crystal & symmetry & system & experiment & functional & remark & result \\
\hline
PdCo$_3$Si$_4$ & R3 & -1% (10$\bar{1}$0) biaxial strain & - & PET-OMat-S (machine-learned potential) & - & volume 11.6 Å^3/atom \\
ZnMn2Se4 & Fd-3m & +0.5% uniaxial strain along [001] & - & SevenNet-l3i5 (machine-learned potential) & - & volume 21.9 Å^3/atom \\
yttrium niobate & Cmmm & at p = 4.5 GPa & YNbO4 (C2/c) at ambient pressure: band gap = 4.4 eV (transmittance) & HSE06@PBE & - & computed lowest direct band-gap energy E$_{dir}$ 4.523 eV \\
strontium hafnate & P4/mbm & uniaxial [110] strain of +1.5%, laterally clamped & unstrained SrHfO3 (cubic perovskite, Pm-3m): band gap = 6.1 eV & GLLB-SC & - & computed band gap 6.75 eV \\
TiLa$_2$MgO$_6$ & P2$_1$/c & - & - & PBEsol & doubtful & hole conductivity effective mass (directional harmonic mean) 1.138 m_0 \\
cubic perovskite CsCaF3 & Pm-3m & +1% biaxial strain in the (001) plane & - & MACE-MPA-0+D3(BJ) (machine-learned potential) & - & volume 19.2 Å^3/atom \\
Sc$_4$O$_3$S$_3$ & P2/m & - & - & r2SCAN & - & ΔH$_f$ -2.68 eV per atom \\
Cd2Zn2SeSTe2 & P3m1 & - & - & revPBE & - & average electron effective mass 0.12 m_0 \\